Simulation summary

r2SCAN+rVV10 predicts that Li4Al3H3 (R-3m) has a formation energy of -0.27 eV atom⁻¹.

r²SCAN gives Mg2Si (Fm-3m) a formation energy of -0.20 eV atom⁻¹. Measurements on it find a formation enthalpy of -67 kJ/mol, or -0.23 eV/atom.

r²SCAN gives CsCd2As2H (I4mm) a formation energy of -0.34 eV atom⁻¹.

r²SCAN predicts that skutterudite LaRu4As12 has a formation energy of -0.56 eV atom⁻¹.

PBEsol gives Rh3InPb2 (P-6m2) a formation energy of -0.17 eV atom⁻¹.

r²SCAN predicts that CsZnSb2 (P2_1/c) has a formation energy of -0.35 eV atom⁻¹.

LDA predicts that InGaN2 (Pna21) has a formation energy of -0.45 eV atom⁻¹.

r2SCAN+rVV10 gives YAlSi (Cmcm) a formation energy of -0.69 eV atom⁻¹.

r²SCAN predicts that BaAgAu (P-6m2) has a formation energy of -0.58 eV atom⁻¹.

r²SCAN gives Pa2Pd3Ge4 (P-1) a formation energy of -0.57 eV atom⁻¹.

r²SCAN gives BaBeCl4 (I4_1/a) a formation energy of -2.28 eV atom⁻¹.

r²SCAN gives GaAcO3 (R-3c) a formation energy of -2.96 eV atom⁻¹.

r2SCAN+rVV10 gives AcPt4Bi (F-43m) a formation energy of -0.65 eV atom⁻¹.

r2SCAN+rVV10 predicts that Y2PCl2 (R-3m) has a formation energy of -2.30 eV atom⁻¹.

r²SCAN predicts that BiWN3 (R3c) has a formation energy of 0.04 eV atom⁻¹.

r2SCAN+rVV10 gives cubic RbBH4 (F-43m) a formation energy of -0.46 eV atom⁻¹. In the lab, RbBH4 (Fm-3m) shows a formation enthalpy of -246 kJ/mol (298 K).

r²SCAN predicts that CaCoGeH (P4/nmm) has a formation energy of -0.47 eV atom⁻¹.

r²SCAN predicts that Th2CN (P4/mmm) has a formation energy of -1.09 eV atom⁻¹.

r²SCAN predicts that LaMg2NiIn2 (Cmcm) has a formation energy of -0.38 eV atom⁻¹.

r²SCAN gives Zn2SbN3 (Imm2) a formation energy of 0.04 eV atom⁻¹.

HSE06 gives Sr3SiO (R-3c) a formation energy of -1.36 eV atom⁻¹.

r2SCAN+rVV10 predicts that chalcopyrite TlCuTe2 has a formation energy of -0.14 eV atom⁻¹. In experiments on TlCuTe2 (phase not stated), the formation enthalpy is -72.6 kJ/mol (298 K, EMF).

r2SCAN+rVV10 predicts that ThGeTe (P4/nmm) has a formation energy of -1.11 eV atom⁻¹.

r2SCAN+D4 gives ordered BiI0.5Br0.5 (C2/m) a formation energy of -0.43 eV atom⁻¹.